Simulation summary

InAs, (110) film, about 9 Å thick, with P for the outermost As by HSEsol -> E_vac − E_VBM 5.55 eV
hafnium mononitride (HfN) in P63/mmc, No. 194, (10-10) surface plane, d_slab = 10.8 Å by DFT-PBEsol -> density of states at the Fermi level 0.398 states/eV per atom
Al3 As2 P1 in I-4m2, No. 119, (100) surface plane, d_slab = 9.9 Å by DFT-PBEsol -> calculated lowest direct bandgap 1.079 eV
C1 Mo1 W1 in R3m, No. 160, (11-20) surface plane, d_slab = 7.5 Å by PW91 -> vacuum work function 4.19 eV
Cl9 Cs3 P2 in P-3m1, No. 164, neutral Cs vacancy (site 2 of 2), supercell of 28 atoms by DFT-r2SCAN -> calculated largest gap near E_F 2.019 eV, calculated occupied-unoccupied gap 0.000 eV
alpha-Ga4GeO8, Zn substituting for Ga (6-fold site), substituted fraction x = 1/8 by DFT-PBE -> lattice constant a 12.55 Å, unit-cell edge length b 3.053 Å, c-axis lattice parameter 9.591 Å, average distance from the impurity site to the 6 nearest atoms 2.094 Å, per-atom volume change ΔV/V_0 1.299 %
As1 B1 In1 N1 in R3m, No. 160, (11-20) surface plane, d_slab = 5.2 Å by DFT-PBE (remark: doubtful: it includes the strain energy of another functional's geometry) -> surface energy γ 0.74 J/m2
cobalt (Co), (111)-cut slab, ≈8 Å thick, Co → Rh substitution at the outermost Co sites by DFT (LDA) -> near-Fermi-level density of states (DOS, window half-width ≈ 0.2 eV) 1.661 states/eV per atom, spin polarization ratio near the Fermi energy -25.77 %, max. atomic spin moment m_s 1.769 Bohr magnetons
TiMo5Co4Si6 in Amm2 by DFT-PBE -> average distance between Mo and its 15 nearest neighbours 2.864 Å
In1 Sb1 Se3, two-dimensional structure by DFT-PBE -> mean nearest-neighbour (NN) spacing 2.760 Å, thickness between the outermost atoms 6.761 Å, lattice constant a 4.034 Å, unit-cell edge length b 6.968 Å, average distance between Se and its 3 nearest neighbours 2.797 Å
scheelite-type hafnium germanate, (001) surface plane, d_slab = 7.9 Å by DFT (LDA) -> E_vac − E_VBM 7.73 eV
titanium monosilicide (TiSi) in Cmmm, No. 65 by DFT (LDA) -> average volume per atom 13.8 Å³/atom
Nb1 S2 Se2 Ta1 in C2/m, No. 12, two-dimensional structure, 1 layer thick by PBE+D3(BJ) -> near-Fermi-level density of states (DOS, window half-width ≈ 0.2 eV) 0.533 states/eV per atom
iron palladium (FePd) in R-3m, No. 166, (11-20) surface plane, d_slab = 5.3 Å by DFT-PBE -> vacuum work function 4.21 eV
Li2TaNbO6 in R-3, (11-20) surface, 7.7 Å film by AM05 -> electron affinity (EA) 4.10 eV
Cl3 K2 Na1 in P-3m1, No. 164, neutral interstitial K, biaxially strained by -1.2% in the (0001) plane ({111} in cubic notation), cell of 24 atoms by DFT-PBE -> calculated largest gap near E_F 4.950 eV, calculated occupied-unoccupied gap 0.000 eV
Br2 Mo2 S1 in Cmcm, No. 63, neutral Br antisite on the S site (6-fold site), supercell size: 30 atoms, reference: pure elements by r2SCAN+rVV10 -> E_f 3.04 eV
L10 NiZn, ε_biaxial = +3%, strain plane (001) by DFT-PBE -> lattice constant a 2.792 Å, c-axis lattice parameter 3.133 Å [experiment: unstrained NiZn (β1, CuAu (L1_0) type, P4/mmm): a = 2.747, c = 3.19 Å (at 50 at.% Ni, X-ray diffraction)]
HfZrSe2Te2 in Cm, sheet, 1 layer by PBE+D3(BJ) -> near-Fermi-level density of states (DOS, window half-width ≈ 0.2 eV) 0.209 states/eV per atom
Al1 N3 Sc1 Y1 in P3m1, No. 156, neutral Sc vacancy, supercell of 24 atoms by DFT-r2SCAN (remark: doubtful) -> cell spin magnetic moment 2.958 Bohr magnetons, max. atomic spin moment m_s 0.294 Bohr magnetons
Ge2 Si1 in I4/mmm, No. 139 by DFT-r2SCAN (remark: doubtful: the k-mesh, or the interpolation on it, may be too coarse) -> near-Fermi-level density of states (DOS, window half-width ≈ 0.2 eV) 0.408 states/eV per atom, mean Fermi velocity ⟨v_F⟩ 11.84 10⁵ m/s
hcp rhenium in P63/mmc, No. 194 by SevenNet-l3i5 (machine-learned potential) -> average volume per atom 15.1 Å³/atom [experiment: volume 14.71 Å³/atom (diffraction)]
hexagonal gallium(III) nitride by MACE-MPA-0 (machine-learned potential) -> average volume per atom 11.7 Å³/atom [experiment: volume 11.52 Å³/atom (diffraction)]
matlockite-type BaFI in P4/nmm, No. 129, (100) surface plane, d_slab = 6.9 Å by DFT-PBEsol -> surface energy γ 0.39 J/m2